{"compound": "monoclinic WO3", "space_group": "P21/c", "system": "-2.4% uniaxial strain along [100]", "method": "PET-OMAD-S (machine-learned potential)", "mean atomic volume [Å³ per atom]": 14, "observed": "unstrained WO3 (P21/c): volume = 13.24 Å³/atom (diffraction)"}
{"compound": "cubic GaAs", "system": "-3% strain applied along the [111] axis", "method": "PET-OMAD-S (machine-learned potential)", "mean atomic volume [Å³ per atom]": 22, "observed": "unstrained GaAs (F-43m): volume = 22.59 Å³/atom (diffraction)"}
{"compound": "HfSi6C7", "space_group": "R3m", "method": "MACE-MPA-0 (machine-learned potential)", "mean atomic volume [Å³ per atom]": 11}
{"compound": "WMoS2Se2", "space_group": "P3m1", "system": "+1% biaxial strain parallel to (0001)", "method": "PBE+D3(BJ)", "mean atomic volume [Å³ per atom]": 19}
{"compound": "intermetallic La6AlSn", "space_group": "P4/mmm", "method": "DFT-r2SCAN", "mean atomic volume [Å³ per atom]": 32}
{"compound": "SnCdSeTe", "space_group": "Cm", "method": "DFT-PBEsol", "mean atomic volume [Å³ per atom]": 26}
{"compound": "Sc5InN6 (scandium indium nitride)", "space_group": "P2/m", "system": "+2% strain applied along the [010] axis", "method": "DFT-PBE", "mean atomic volume [Å³ per atom]": 12}
{"compound": "CdSnSi2O7", "space_group": "C2", "system": "-0.75% biaxial strain parallel to (001)", "method": "DFT-PBE", "mean atomic volume [Å³ per atom]": 12}